With PBEsol, Reuss's bound at 300 K, we obtain for NiSi3P3 in Imm2, orthorhombic a B_R (300 K, PBEsol) of 107.3 GPa.

With r2SCAN, we obtain for Ba2CuTeO6 in I4/mmm a ΔE_f of -2.00 eV/atom.

Calculations on NaDyTi2O6 in Pmn21, orthorhombic with r2SCAN yield a maximum electromechanical coupling coefficient k_t² of 21.0 %, a piezoelectric charge coefficient d_33 along the direction of its maximum of 51.8 pC/N, a largest e_33 over all crystal orientations of 6.04 C/m2, a max. clamped-film piezoelectric constant e31,f of 6.77 C/m2, a g_33,max of 54.8 mV m/N and a maximum piezoelectric energy-harvesting FOM (e31,f)²/(ε_0ε_r) of 54.6 GPa.

Calculations on Pd3Sn2Se2 in R-3m, rhombohedral with PBEsol yield a ΔE_f of -0.43 eV/atom.

Calculations on CeRu3C in Pm-3m, cubic with r2SCAN yield a volume per atom of 14.4 Å³/atom.

Calculations on LaOsH8 in I-4m2, tetragonal with PBEsol yield a ΔE_f of -0.30 eV/atom.

With r2SCAN, we obtain for Y9Ir7 in R-3, rhombohedral a ΔE_f of -0.85 eV/atom.

With r2SCAN+D4, we obtain for LiGa(CN2)2 in C2/m a ΔE_f of -0.34 eV/atom.

With r2SCAN, we obtain for MoTc2Al in Fm-3m, cubic a minimum over directions of the r2SCAN phonon-limited resistivity ρ at 300 K of 18.02 uOhm cm, a r2SCAN electrical resistivity anisotropy ratio (max/min) of 1, a r2SCAN electron-phonon resistivity at 77 K in the Ziman approximation of 2.18 uOhm cm, a phonon-limited (1/ρ)(dρ/dT) at T = 300 K from r2SCAN of 0.38 % per K, a Drude mean free time of electrons at 300 K from the r2SCAN functional of 11.0 fs and an unscreened plasma frequency ω_p from the r²SCAN functional of 4.98 eV.

Calculations on pyrochlore Sm2Zr2O7 with HSE06 (remark: 4f levels left out) yield a calculated minimum direct band gap of 4.88 eV.

With r2SCAN, we obtain for K2NbO3(OH) in Cc, monoclinic a mass per unit volume of 3.69 g/cc, a decomposition energy ΔE_d (compound minus competing phases) of -11 meV atom⁻¹ and a cohesive energy (E_coh) of 5.02 eV/atom.

With r2SCAN, we obtain for BaYAgO3 in C2/m, monoclinic a ΔE_f of -2.55 eV/atom.

Calculations on Ag2GaSe2I in Cc, monoclinic with r2SCAN+rVV10 yield a mass per unit volume of 5.70 g/cc and a cohesive energy (E_coh) of 3.08 eV/atom.

With r2SCAN, we obtain for Ga6S7 in P-3m1 a decomposition energy ΔE_d (compound minus competing phases) of 29 meV atom⁻¹.

With HSE06, we obtain for Na2PbSCl2 in I4/mmm, tetragonal a calculated bandgap of 1.70 eV.

With r2SCAN+U, we obtain for alpha-Fe2O3 in R-3c a mass per unit volume of 5.23 g/cc and a decomposition energy ΔE_d (compound minus competing phases) of -115 meV atom⁻¹. As measured, it has a density of 5240 kg/m³ (trigonal, 293 K).

Calculations on Na3BP2 in C2/m with r2SCAN+rVV10 yield a volume per atom of 21.6 Å³/atom. Experimentally, Na3BP2 (P21/c) has a volume of 23.12 Å³/atom (diffraction).

With r2SCAN with independent particles and HSE06's gap, we obtain for Zn4Ga4Mo3O16 in P63mc, hexagonal a high-frequency dielectric constant ε_∞ in the independent-particle approximation of 5.21, an Abbe number of 11.8, a spread in the absorption edge across light polarizations of 0.02 eV, a theoretical maximum solar cell efficiency for a film 500 nm thick of 4.1 % and an absorption coefficient at 589 nm of 0.00 per μm.

Calculations on Li2PtO3 in C2/m, monoclinic with r2SCAN yield a volume per atom of 9.3 Å³/atom.

Calculations on AcBO3 in P63mc with r2SCAN yield a shear modulus of 55 GPa and an elastic modulus (E) of 137 GPa.

With r2SCAN, we obtain for Ca3Sc2Si3O12 in Ia-3d a volume per atom of 11.5 Å³/atom. In the lab, it shows a volume of 11.40 Å³/atom (diffraction).

Calculations on NaHoTi2O6 in Pbcm with r2SCAN, of the electrons alone, at long wavelengths yield an optical refractive index of 2.282 and a double refraction of 0.069.

Calculations on α-MoO3 in Pnma, orthorhombic with r2SCAN+D4 yield a m_h* along the lightest direction of 0.91 m_e, an effective hole mass m_h* along the direction of largest mass of 15.14 m_e, a splitting between the top two valence bands at the VBM of 0.00 eV and a mean in-plane effective mass of holes m_h* of 1.21 m_e.

With PBEsol, we obtain for BaAg2CuTe3 in C2/m a ΔE_f of -0.51 eV/atom.